Simulation summary

formula  symmetry  case  measured  method  remark  volume [Å³/atom]
tetragonal Y-In compound YIn<sub>3</sub>  No. 139  -  YIn3 (Pm-3m): volume = 24.33 Å³/atom (diffraction)  r2SCAN+SOC  -  25
Na2AgCl3  Immm  -2% biaxial strain in the (001) plane  -  HSE  -  22
OsAlO4  P21/c  -  -  MACE-MPA-0 (machine-learned potential)  -  10
Ti2CSi  Imm2  -  -  r2SCAN+rVV10+SOC  -  12
orthorhombic TaNb<sub>3</sub>CN  No. 44  -  -  GGA-PBEsol  -  14
SnPb4Ge5  R3m  -  -  DFT-LDA  -  29
Zn2GeO4  I-42d  at 9 GPa  Zn2GeO4 (R-3) at ambient pressure: volume = 13.41 Å³/atom (diffraction)  r²SCAN  -  11
tetragonal Ca-Mg-Zn-Al compound CaMgZn<sub>2</sub>Al  No. 119  -  -  r²SCAN  -  21
stannite Cu<sub>2</sub>CdSnS<sub>4</sub>  No. 121  at 6 GPa  -  DFT-LDA  -  19
tetragonal ordered NbTaGe<sub>0.5</sub>Si<sub>0.5</sub>  No. 99  -  -  BEEF-vdW  -  17
ReB2-type RuB<sub>2</sub>  No. 194  -  RuB2 (Pmmn): volume = 8.97 Å³/atom (diffraction)  r2SCAN+SOC  -  9
monoclinic CO<sub>2</sub>  No. 15  -  CO2 (Pa-3): volume = 14.82 Å³/atom (150 K, diffraction)  r2SCAN+D3(BJ)  doubtful  15
rock-salt PbSe  -  -1% biaxial strain in the (110) plane  unstrained PbSe (Fm-3m): volume = 28.67 Å³/atom (298 K, diffraction)  vdW-DF-cx  -  29
Cr3PtN  Pm-3m  -  -  r²SCAN  -  11
cubic W  No. 223  -  volume = 16.42 Å³/atom (diffraction)  DFT-LDA  -  16
tetragonal Y<sub>2</sub>SiTe  No. 141  -  -  MACE-MPA-0 (machine-learned potential)  -  28